L12 Al3Sc, at the lattice parameters of ScGa3 by GGA-PBE (remark: doubtful) => mean Fermi velocity 7.063 10⁵ m/s
CdGeP2 (R3m), -3% (0001) biaxial strain by GGA-PBEsol (remark: doubtful) => mean Fermi velocity 3.999 10⁵ m/s
SnInPd (Amm2), at the lattice parameters of CuInSn by GGA-PBEsol => mean Fermi velocity 8.110 10⁵ m/s
ScLa3 (Imm2), uniaxially strained by +2.4% along [010], zero transverse strain by DFT-LDA => mean Fermi velocity 1.819 10⁵ m/s
ω-Ti by rev-vdW-DF2 => mean Fermi velocity 2.263 10⁵ m/s
layered LiNiO2 (R-3m), -1.5% biaxial strain in the (0001) plane by PW91 => mean Fermi velocity 1.668 10⁵ m/s, spin polarisation near the Fermi level 100 %, largest spin moment on one atom 0.786 μB
1T-PtTe2 by GGA-PBE (remark: doubtful) => mean Fermi velocity 5.385 10⁵ m/s
hcp Hf (P63/mmc) by optB88-vdW (remark: doubtful) => mean Fermi velocity 3.613 10⁵ m/s
hcp Pd (P63/mmc), -1% biaxial strain in the (10-10) plane by r²SCAN (remark: doubtful) => mean Fermi velocity 2.511 10⁵ m/s
MnTe (Fm-3m) by DFT-LDA => mean Fermi velocity 4.910 10⁵ m/s, spin polarisation near the Fermi level -45.62 %, largest spin moment on one atom 3.657 μB [experiment: MnTe (P63/mmc): ordered moment 4.35 μB (single crystal, for Mn, single-crystal neutron diffraction at 90 K)]
BiHgMg (F-43m) by r2SCAN+D3(BJ) (remark: doubtful) => mean Fermi velocity 8.202 10⁵ m/s
AlCuAg2 (P3m1), [11-20] axis strained uniaxially by +1.6% by SCAN (remark: doubtful) => mean Fermi velocity 9.542 10⁵ m/s
D022 Al3V by LDA+SOC => mean Fermi velocity 2.102 10⁵ m/s
CuIn (P4/mmm) by GGA-PBE (remark: doubtful) => mean Fermi velocity 10.66 10⁵ m/s
dhcp Au by GGA-PBE (remark: doubtful) => mean Fermi velocity 12.48 10⁵ m/s
SnPb3 (P3m1), at 1.5 GPa by DFT-LDA => mean Fermi velocity 4.489 10⁵ m/s
AuCu3-type YSn3 (Pm-3m), -3.6% uniaxial strain along [111] by GGA-PBEsol => mean Fermi velocity 6.975 10⁵ m/s, energy relative to the unstrained cell 8.358 meV/atom, uniaxial stress, positive in tension -3.060 GPa
CuNi (P-6m2), at the lattice parameters of NiPt by GGA-PBEsol => mean Fermi velocity 2.616 10⁵ m/s, largest spin moment on one atom 0.178 μB, Drude plasma energy (mean over directions) 4.516 eV, Drude plasma energy (in the basal plane) 4.881 eV, resistivity times mean free path, ρλ (mean over directions) 8.760 10⁻¹⁶ Ω m², resistivity times mean free path, ρλ (in the basal plane) 7.372 10⁻¹⁶ Ω m²
AlScAs2 (P4/mmm) by WC => mean Fermi velocity 5.901 10⁵ m/s
CuBr2 (P4/mmm) by r²SCAN => mean Fermi velocity 5.139 10⁵ m/s
AuCu3-type ScIn3 (Pm-3m), -3.6% uniaxial strain along [111], other dimensions held by DFT-LDA (remark: doubtful) => mean Fermi velocity 5.681 10⁵ m/s
Mn2PBr (R3m) by DFT-LDA => mean Fermi velocity 2.235 10⁵ m/s, largest spin moment on one atom 3.679 μB
FeTi (Pm-3m), at 8 GPa by LAK => mean Fermi velocity 5.462 10⁵ m/s, Drude plasma energy (mean over directions) 3.382 eV, resistivity times mean free path, ρλ (mean over directions) 25.34 10⁻¹⁶ Ω m²
AlInNSb (R3m) by DFT-LDA (remark: doubtful) => mean Fermi velocity 4.040 10⁵ m/s
LiPSe2 (P4/mmm) by GGA-PBE => mean Fermi velocity 4.267 10⁵ m/s, shear modulus (Hill average) 35.69 GPa, Young's modulus (Hill average) 89.98 GPa, energy relative to the Cc structure 189.8 meV/atom, Poisson's ratio (Hill average) 0.261, longitudinal speed of sound in a polycrystal 4.978 km/s
Al2Ta (Fm-3m), at the lattice parameters of MoAl2 by GGA-PBE => mean Fermi velocity 3.978 10⁵ m/s
AgPtTi2 (P4/mmm) by GGA-PBE (remark: doubtful) => mean Fermi velocity 3.037 10⁵ m/s
ZnGeN2 (P-6m2), at 6 GPa by DFT-LDA => mean Fermi velocity 4.490 10⁵ m/s
TiNaNBr (R3m), under biaxial strain of +3% in the (0001) plane, other dimensions fixed by SCAN => mean Fermi velocity 2.479 10⁵ m/s, largest spin moment on one atom 0.854 μB
δ-TaN (Fm-3m) by MS2 => mean Fermi velocity 10.12 10⁵ m/s
Ag3Au (Cmmm), [001] axis strained uniaxially by +1.5% by DFT-LDA (remark: doubtful) => mean Fermi velocity 11.09 10⁵ m/s
Ge2SiC (P-6m2) by r2SCAN+rVV10 => mean Fermi velocity 4.071 10⁵ m/s